First-principles data

formula	space group	case	theory	theoretical E_g [eV]	lab value
Pb2MgSnTe4	No. 160	+1% biaxial strain in the (11-20) plane	LDA	0.17	-
ordered LiGa0.5Al0.5O2	No. 82	-	HSE06	6.01	-
PdAuSn	No. 107	-	HSE06	0.00	-
MnAu2Ga	No. 225	on the lattice of MnCu2Ga	HSE06	0.00	-
Ca2SCl2	No. 164	-	PBE0	5.59	-
PdAu2Zn	No. 119	-	HSE06	0.00	-
cubic calcium zirconium hexafluoride	No. 225	+1.6% biaxial strain in the (001) plane	HSE06	9.14	-
ordered Ba0.5Sr0.5PtGe3	No. 38	-	SOGGA	0.00	-
rock-salt BaSe	Fm-3m	-	PBEsol	1.78	band gap 3.7 eV
TiS	P63/mmc	-	vdW-DF3-opt1	0.00	-
WTaPd4	P4/mmm	-	HISS	0.00	-
LuAu5	No. 216	-	MS1	0.00	-
ordered Mg0.8Hg0.2O	No. 12	-	LAK	2.12	-
V2AlC	R-3m	on the lattice of Ti2AlC	PBEsol	0.00	unstrained V2AlC (MAX phase): band gap 0 eV (metallic, no gap)
InSeS	No. 14	-	TASK	2.29	-
Rh2Ni2Mg3In	Fmmm	-3% biaxial strain in the (100) plane	HSE03	0.00	-
AuCuGa2O4	No. 187	on the lattice of AgCuGa2O4	HSE06	1.43	-
TaRhPdAg	No. 47	-	HSE12	0.00	-
Cs2YScS4	P-3m1	-	MS-PBEl	2.44	-
hexagonal triberyllium dinitride	-	-	TM	3.35	Be3N2 (Ia-3): band gap 3.8 eV (film, ellipsometry)
ordered Hf0.5Zr0.5SeTe	No. 164	-1% biaxial strain in the (0001) plane	LDA	0.00	-
ordered K0.5Rb1.5AgSb	No. 6	-	HSE06	1.72	-
PbZn3S2Se2	No. 6	on the lattice of HgZn3S2Se2	MGGAC	1.14	-
LiVPtZn	No. 216	-	SCAN	0.47	-